Computed values

hexagonal CdTe; DFT-PBEsol (remark: without LO-TO splitting); top zone-centre optical mode: 144 1/cm; vs measured: CdTe (F-43m): highest zone-centre phonon 141 cm⁻¹ (Raman scattering)
TiNbSi2 [Amm2]; hybrid DFT (HSE06) (remark: without LO-TO splitting); top zone-centre optical mode: 464 1/cm
PdCo5 [P-3m1], pressure: 15 GPa; DFT (r2SCAN) (remark: without LO-TO splitting); top zone-centre optical mode: 316 1/cm
Sc2B [P-3m1], in the unit cell of Sc2C; DFT (LDA) (remark: without LO-TO splitting); top zone-centre optical mode: 556 1/cm